Computed values

compound & space group & system & method & average volume per atom [Å3/atom] & experimental value \\
\hline
Heusler HfPd$_{2}$Sn & No. 225 & - & MS2 & 17.3 & - \\
trigonal NbMoS$_{3}$Se & No. 156 & - & SCAN+rVV10 & 19.3 & - \\
rock-salt SrO & Fm-3m & -1.6% uniaxial strain along [111] & r2SCAN & 17.0 & unstrained SrO (Fm-3m): volume 17.18 Å³/atom (diffraction) \\
orthorhombic MgCd$_{2}$Zn$_{2}$S$_{5}$ & No. 44 & (001) in-plane biaxial strain of -1% & PET-OMat-S (machine-learned potential) & 22.9 & - \\